crystal & symmetry & case & method & remark & result & observed \\
\hline
Co$_{4}$InS$_{8}$ (001) surface & F$\bar{4}$3m & slab thickness = 14.4 Å & DFT (PBEsol) & - & work function Φ 5.4 eV & - \\
Mg$_{2}$GeO$_{4}$ (magnesium orthogermanate) & Pbam & (010) face, slab thickness = 4.5 Å & HISS & - & calculated E$_{g}$ (direct) 5.479 eV & Mg2GeO4 (spinel, Fd-3m): optical gap 5.1 eV (film, spectroscopic ellipsometry) \\
CoNiCu4 & P3m1 & - & DFT (PBEsol) & - & compression modulus 188 GPa & - \\
Cd$_{3}$Se$_{2}$Te$_{3}$Zn$_{2}$ & Imm2 & - & MS-B86bl & doubtful: it includes the strain energy of another functional's geometry & ΔH$_{f}$ -0.5 eV atom⁻¹ & - \\
IrPdSi$_{2}$ (010) surface & P2$_{1}$/m & slab thickness = 10.5 Å & HISS & - & work function Φ 4.8 eV & - \\
Ca$_{2}$SnO$_{4}$ (calcium orthostannate) & Pbam & - & DFT (PBEsol) & - & calculated largest E$_{g}$ near the Fermi energy 2.878 eV; calculated energy of the lowest unoccupied state relative to the highest occupied state 2.878 eV & band gap 5.05 eV \\
Zr2Zn3 & Cmcm & - & DFT (PBEsol) & - & compression modulus 110 GPa & - \\
PPt$_{8}$Y$_{2}$ & Cm & point defect O$_{i}^{0}$, cell size N$_{atoms}$ = 33 & vdW-DF-cx & - & density of states within about 0.4 eV of the Fermi energy 0.440 states/eV per atom & - \\
NaAg2Cl3 & I4/mmm & (100) surface, 7.8 Å film & r2SCAN meta-GGA & - & ionisation energy 5.7 eV & - \\
PdSn$_{2}$SrZn (100) surface & P4/nmm & slab thickness = 4.5 Å & r²SCAN+D3(BJ) & - & surface energy per unit area 0.9 J m⁻² & - \\
P$_{3}$Sc$_{4}$Te & P6$_{3}$/mmc & - & optB86b-vdW & - & density of states within about 0.4 eV of the Fermi energy 0.277 states/eV per atom & - \\
TiSiSb & - & (100) film, about 9 Å thick (on the ordered crystal's own axes), with Zr for the outermost Ti & r2SCAN meta-GGA & - & density of states within about 0.2 eV of the Fermi energy 0.613 states/eV per atom & - \\
SrMgRh2Ge2 & P4mm & - & r2SCAN meta-GGA & - & density of states within about 0.4 eV of the Fermi energy 0.377 states/eV per atom & - \\
SbSc$_{4}$Te$_{4}$ & C2/m & - & PET-OMat-S (machine-learned potential) & - & volume per atom 28 Å3/atom & - \\
Pb2CdSnTe4 & P4mm & - & PET-OMAD-S (machine-learned potential) & - & volume per atom 31 Å3/atom & - \\
AuCa$_{2}$Pd$_{3}$Si$_{4}$ & P$\bar{4}$m2 & point defect Cu$_{Au}$, substitution level 1/4 & r²SCAN+SOC & - & density of states within about 0.4 eV of the Fermi energy 0.444 states/eV per atom & - \\
CaSe$_{6}$Y$_{5}$ (010) surface & C2/m & slab thickness = 12.1 Å & BEEF-vdW & - & work function Φ 3.2 eV & - \\
SSeW$_{3}$ & Cmcm & - & TPSS & doubtful: it includes the strain energy of another functional's geometry & enthalpy of mixing ΔH$_{mix}$ from the I4/mmm end members W$_{3}$S$_{2}$ and W$_{3}$Se$_{2}$ 5.068 meV per atom & - \\
O$_{6}$Sr$_{2}$TiZr & I4/m & point defect V$_{Sr}^{0}$, vs. pure elements, 30 atoms/cell & DFT (PBEsol) & - & formation energy 8.9 eV & - \\
Fe3PtNi2 & Cmmm & - & EAM (force field) & without LO-TO splitting & ω$_{max}$(Γ) 285 1/cm & - \\
La2WO6 & Pmn21 & (010) surface, 8.8 Å film & DFT (PBEsol) & - & calculated band gap E$_{g}$ 3.1 eV & - \\
TiSiO$_{4}$ (titanium orthosilicate) & F$\bar{4}$3m & point defect V$_{O}^{0}$, vs. pure elements, 24 atoms/cell & r2SCAN meta-GGA & doubtful & formation energy 6.1 eV & - \\
Ge$_{2}$Si$_{2}$Ti$_{5}$W (010) surface & Cmmm & slab thickness = 8.7 Å & optB88-vdW & doubtful: it includes the strain energy of another functional's geometry & surface energy per unit area 1.4 J m⁻² & - \\
Ni$_{6}$SiV & P4/mmm & - & r²SCAN+rVV10 & - & density of states within about 0.4 eV of the Fermi energy 0.794 states/eV per atom & - \\
AuCu$_{3}$ & I4/mmm & point defect Li$_{Cu}$ (site 1 of 2), substitution level 1/24 & r2SCAN meta-GGA & - & unit-cell edge length a 3.743 Å; c-axis lattice parameter 7.455 Å; avg. dopant–NN distance (12 neighbors) 2.654 Å; relative change in volume per atom 0.140 % & - \\
CaI$_{6}$KSb (11$\bar{2}$0) surface & P312 & slab thickness = 7.8 Å & HSE06 hybrid DFT & - & electron affinity 3.7 eV & - \\
AsHf$_{2}$P & R3m & point defect C$_{i}^{0}$, cell size N$_{atoms}$ = 52 & HSE06 hybrid DFT & - & density of states within about 0.4 eV of the Fermi energy 0.148 states/eV per atom & - \\
Sn$_{2}$Ta (0001) surface & P6$_{4}$22 & slab thickness = 14.8 Å & PET-MAD-S 1.6 (machine-learned potential) & - & surface energy per unit area 1.2 J m⁻² & - \\
Li2PdI6 & P-31m & sheet, 1 layer & r²SCAN+D3(BJ) & - & ionisation energy 6.4 eV & - \\
AgAlO2 & P63/mmc & Ga substituting for Al, 1 in 8 & r2SCAN meta-GGA & - & unit-cell edge length a 2.894 Å; c-axis lattice parameter 12.27 Å; avg. dopant–NN distance (6 neighbors) 1.977 Å; relative change in volume per atom 1.190 % & - \\
LaScO$_{3}$ (lanthanum scandate) & R$\bar{3}$c & - & rSCAN & - & calculated band gap E$_{g}$ 4.7 eV & LaScO3 (Pnma): band gap 6.0 eV (onset of optical conductivity) \\
La2AgGa2 & P4/mbm & - & DFT (PBEsol) & - & volume per atom 24 Å3/atom & - \\